Comparing methods with experiment: lattice constant c

### Lu5Ni19B6 (P6/mmm)
| source | value | notes |
|---|---|---|
| GGA-PBE | 16.96 Å | calculated |
| lab | 16.971 Å | 298 K |
| lab | 17.161 Å | diffraction |

### defect chalcopyrite CdAl2Se4 (I-4)
| source | value | notes |
|---|---|---|
| r²SCAN | 10.76 Å | calculated |
| GGA-PBEsol | 10.74 Å | calculated |
| lab | 10.68 Å | tetragonal, chalcopyrite type |
| lab | 10.65 Å | tetragonal, chalcopyrite type |
| lab | 10.6 Å | - |
| lab | 10.719 Å | X-ray diffraction |

### NaPrSe2 (R-3m)
| source | value | notes |
|---|---|---|
| GGA-PBEsol | 20.58 Å | calculated |
| lab | 20.78 Å | NaFeO2 type |

### AgPb4O4Cl (P4/n)
| source | value | notes |
|---|---|---|
| rev-vdW-DF2 | 6.301 Å | calculated |
| lab | 6.257 Å | diffraction |

### Mn4Ta2O9 (P-3c1)
| source | value | notes |
|---|---|---|
| PBE+U | 14.52 Å | calculated |
| lab | 14.348 Å | synchrotron powder X-ray diffraction |

### NpBr3 (P63/m)
| source | value | notes |
|---|---|---|
| GGA-PBEsol | 4.352 Å | calculated |
| lab | 4.382 Å | diffraction |

### ZrCd (P4/nmm)
| source | value | notes |
|---|---|---|
| GGA-PBE | 9.151 Å | calculated |
| r²SCAN | 9.003 Å | calculated |
| GGA-PBEsol | 8.769 Å | calculated |
| lab | 8.75 Å | B11 |

### Ba2NiSi3 (P-62m)
| source | value | notes |
|---|---|---|
| r²SCAN | 3.884 Å | calculated |
| lab | 3.938 Å | 293 K |

### KTlCl4 (I41/a)
| source | value | notes |
|---|---|---|
| GGA-PBEsol | 15.12 Å | calculated |
| HSE06 | 15.7 Å | calculated |
| r²SCAN | 15.21 Å | calculated |
| lab | 15.327 Å | diffraction |

### SrCrF4 (I4/mcm)
| source | value | notes |
|---|---|---|
| HSE06 | 10.91 Å | calculated |
| lab | 10.92 Å | diffraction |

### tetragonal spinel GeCu2O4
| source | value | notes |
|---|---|---|
| r²SCAN | 9.773 Å | calculated |
| lab | 9.362 Å | 50 K, neutron powder diffraction |
| lab | 9.396 Å | hausmannite type, X-ray diffraction |

### CoNb3S6 (P6322)
| source | value | notes |
|---|---|---|
| r²SCAN | 11.66 Å | calculated |
| GGA-PBEsol | 11.42 Å | calculated |
| lab | 11.902 Å | single crystal, 293 K, single-crystal X-ray diffraction |

### melilite-type Sr2ZnSi2O7
| source | value | notes |
|---|---|---|
| HSE06 | 5.181 Å | calculated |
| lab | 5.136 Å | single crystal, single-crystal X-ray diffraction |

### 3R-Lu2CCl2
| source | value | notes |
|---|---|---|
| r²SCAN+D3(BJ) | 27.12 Å | calculated |
| HSE06+D3 | 27.63 Å | calculated |
| lab | 27.16 Å | 3-layer polytype, X-ray diffraction |

### LaOs2Al2B (P4/mmm)
| source | value | notes |
|---|---|---|
| r²SCAN | 5.653 Å | calculated |
| GGA-PBEsol | 5.605 Å | calculated |
| lab | 5.634 Å | single crystal |

### Ba2FeWO6 (I4/mmm)
| source | value | notes |
|---|---|---|
| PBE+U | 8.111 Å | calculated |
| lab | 8.111 Å | diffraction |